Compound	Symmetry	Method	Result	lab value
Ag4Ru6O19	I23, #197	r2SCAN	largest atomic magnetic moment 0.95 Bohr magnetons; magnetisation μ_0M 0.04 T; magnitude of the spin polarisation P at the Fermi energy 48 %; energy of the lowest non-ferromagnetic order relative to the ferromagnetic state -93 meV per magnetic atom	-
HgBeO2	P21	r2SCAN+rVV10	cell volume per atom 11.9 Å3/atom	-
C6H8O2N2S	P-1	r2SCAN+rVV10	E_form -0.31 eV per atom	-
AgNiO2	P21/m	r2SCAN	largest atomic magnetic moment 0.86 Bohr magnetons; magnetisation μ_0M 0.00 T; magnitude of the spin polarisation P at the Fermi energy 0.00 %; energy of the lowest non-ferromagnetic order relative to the ferromagnetic state -8.5 meV per magnetic atom	AgNiO2 (2H hexagonal, charge-ordered sqrt3 x sqrt3 cell, P6322): ordered moment = 1.522 μB (for Ni, 4 K, neutron powder diffraction)
Na3Ga3SiSe8	P4/nbm, #125	r2SCAN	modulus of elasticity in shear 11 GPa; Young's modulus 29 GPa	-
MgCdZnTeO6	Pna21, #33	r2SCAN+rVV10	compression modulus 143 GPa	-
LiBrF4	I-4, #82	r2SCAN	theoretical density 2.99 g/cm³; energy relative to the most stable decomposition products 30 meV atom⁻¹; cohesive energy per atom 2.71 eV per atom	-
NiCu4Ge	P21/m	r2SCAN	modulus of elasticity in shear 56 GPa; Young's modulus 151 GPa	-